Cu3KS2 (C2/m, No. 12)
functional: BEEF-vdW
energy of formation: -0.5 eV per atom

L21 GeRu2V
functional: hybrid DFT (HSE06)
lattice constant a: 5.966 Å

AsSb (R3m, No. 160)
functional: r2SCAN-L
theoretical band gap: 0.0 eV
expt.: band gap 0 eV (metallic, no gap)

zinc-blende GaSb, on the r2SCAN+rVV10 structure
functional: DFT (r2SCAN)
electronic permittivity: 15.2
expt.: electronic permittivity 14 (zincblende)

GaZr2 (I4/mcm, No. 140)
functional: rVV10
lattice constant a: 6.748 Å
lattice constant c: 5.468 Å
expt.: a = 6.712, c = 5.443 Å (CuAl2 type)

Cu2O5S (C2/m, No. 12)
functional: optB86b-vdW
lattice constant a: 9.349 Å
lattice constant b: 6.343 Å
lattice constant c: 7.669 Å
cell angle β: 122.19 degrees
expt.: a = 9.355, b = 6.312, c = 7.628 Å (monoclinic dolerophanite, C2/m setting, x-ray diffraction, on the paper's own axes)

empressite (AgTe)
functional: DFT-PBEsol
lattice constant a: 19.676 Å
lattice constant b: 8.854 Å
lattice constant c: 4.592 Å
expt.: a = 20.1, b = 8.882, c = 4.614 Å (diffraction, on the paper's own axes)

BaEr2CuO5 (Pnma)
functional: PBE0
remark: 4f levels left out
theoretical band gap: 4.6 eV

kotoite-type B2Mg3O6
functional: HSEsol
static permittivity: 7
expt.: static permittivity 7.2 (ceramic, at 16 GHz)

Ba4Ga4Se12Sn (P-42_1c, No. 114)
functional: r2SCAN0
volume: 29 Å³ per atom
expt.: volume 28.69 Å³/atom (153 K, diffraction)

spinel ZnFe2O4 (Fd-3m)
functional: PBE+D3
volume: 11 Å³ per atom
expt.: volume 10.74 Å³/atom (diffraction)

monoclinic HfO2 (P2_1/c, No. 14)
functional: DFT (r2SCAN)
volume: 11 Å³ per atom
expt.: volume 11.53 Å³/atom (diffraction)

α-SnSe (Pnma)
functional: BEEF-vdW
lattice constant a: 12.069 Å
lattice constant b: 4.229 Å
lattice constant c: 4.708 Å
expt.: a = 11.502, b = 4.153, c = 4.443 Å (alpha-SnSe, GeS type, orthorhombic Pnma, Pnma setting, powder x-ray diffraction, on the paper's own axes)

zircon-type O4PSc (I4_1/amd, No. 141)
functional: r2SCAN+D4
theoretical band gap: 5.2 eV
expt.: band gap 7.2 eV

NdO4P (P2_1/c, No. 14)
functional: HSE06+D3
electronic permittivity: 3.20

B2 RuZr (Pm-3m, No. 221)
functional: vdW-DF-cx
net moment: 0.0 μB per atom